## GeBi2Te4, sheet, +1% biaxial strain in its plane
DFT (PBE) results
remark: doubtful: the gap is so narrow that the bands may be inverted
conduction-band effective mass: 0.09 mₑ

## lanthanum bismuth oxide (LaBi3O8) in Cm, #8
MACE-MPA-0 (machine-learned potential) results
remark: without LO-TO splitting
highest optical phonon frequency at Γ: 605 1/cm

## tin zinc oxide (SnZnO2) in P4mm, #99, at 4 GPa
HSE06@PBE results
computed Eg: 1.40 eV

## ruthenium iron silicide (RuFe3Si4) in R3, #146
DFT (PBEsol) results
unit-cell parameter a: 6.337 Å
c-axis length: 7.786 Å
density ρ: 7.008 g/cm³
mean NN distance: 2.282 Å
minimum first-shell distance around Si: 2.271 Å
maximum distance from Si to its first-shell neighbors: 2.868 Å

## scandium gallium oxide (ScGa3O6) in Cm, #8
DFT (PBE) results
average volume per atom: 11.1 Å^3/atom

## intermetallic La2PtAu in Amm2, #38
AM05 results
average volume per atom: 25.5 Å^3/atom

## cubic strontium titanate in Pm-3m, #221, +2.25% shear strain between [110] and [001]
vdW-DF-C09 results
remark: without LO-TO splitting
highest optical phonon frequency at Γ: 554 1/cm
measured: unstrained SrTiO3 (cubic perovskite, Pm-3m): highest zone-centre phonon = 546 cm⁻¹ (earlier experimental reports)

## silica in Pna21, #33, +3% uniaxial strain along [001], other dimensions held
non-SCC DFTB (tight binding) results
energy difference ΔE with respect to the unstrained lattice: 2.840 meV per atom
stress along the uniaxial loading direction (positive for tension): 2.211 GPa

## MoW3S8 in Imm2, -2% biaxial strain in the (010) plane
r2SCAN+rVV10 results
remark: doubtful
conduction-band effective mass: 0.52 mₑ

## zirconium hafnium platinum selenide (ZrHfPtSe6) in R3, #146
PW91 results
computed minimum direct energy gap: 0.903 eV

## scandium bismuth aluminum oxide (ScBi2AlO6) in R3, #146
hybrid DFT (HSE06) results
computed minimum direct energy gap: 4.268 eV

## tungsten molybdenum nitride (WMoN2) in P-3m1, #164
DFT (PBE) results
DOS near EF (about ±0.4 eV): 0.461 states/eV per atom

## cadmium indium aluminum oxide (CdInAlO4) in Imma, #74
vdW-DF results
conduction-band effective mass: 0.22 mₑ

## GaAl2As3 in P3m1, +1.5% biaxial strain in the (0001) plane, other dimensions held
SevenNet-0 (machine-learned potential) results
energy difference ΔE with respect to the unstrained lattice: 4.947 meV per atom
average in-plane stress (tensile positive): 2.152 GPa

## monoclinic sodium hydroxide, -2% biaxial strain in the (001) plane
DFT (PBEsol) results
min. optical phonon freq. at Γ (imag. as negative): -366.9 1/cm
mean electronic dielectric constant ε∞: 2.437
n_avg (long-wavelength limit, mean over directions): 1.561
measured: unstrained NaOH (orthorhombic, Cmcm): refractive index = 1.47 (at 589 nm, middle principal value)

## LaYScAlO6 in R3, #146, +2.4% biaxial strain in the (10-10) plane
DFT (PBE) results
remark: doubtful
hole conductivity effective mass (directional harmonic mean): 1.831 mₑ